We ran DFT-r2SCAN on ordered Mg₀.₂Cd₀.₂Zn₀.₆Te (R3m) and found that its hole mass (harmonic mean over directions) is 0.323 m_e.

We ran SevenNet-0 (machine-learned potential) on CsRbCd2OSe2 (P-1) and found that its bulk modulus is 20 GPa.

When BaBiO3 (R-3) is measured, the volume is 16.58 Å³/atom (diffraction). When rhombohedral barium bismuthate is calculated with rMS-RPBEl, the volume is 17 Å³/atom.

When Sc₃HfCu₂ (P4mm) is calculated with SevenNet-l3i5 (machine-learned potential), the formation energy is -0.2 eV/atom.

We ran DFT-PBEsol on the (11-20) surface of SrLaPt2As2 (P-3m1) (8.6 Å film) and found that its work function is 4.0 eV.

We ran PET-OMAD-S (machine-learned potential) on HfTi₃N (Amm2) and found that its formation energy is -0.8 eV/atom.

We ran DFT-PBEsol on the point defect C_N (site 2 of 2) in CdSiN₂ (Pna2₁) (1 in every 16 substituted) and found that its net spin moment of the cell is 0.975 μB and its largest spin moment on one atom is 0.293 μB.

When the point defect Au_Li (4-fold site) in anticotunnite lithium oxide (1 in every 32 substituted) is calculated with DFT (LDA) (remark: doubtful: it includes the strain energy of another functional's geometry), the substitution energy is 4.5 eV.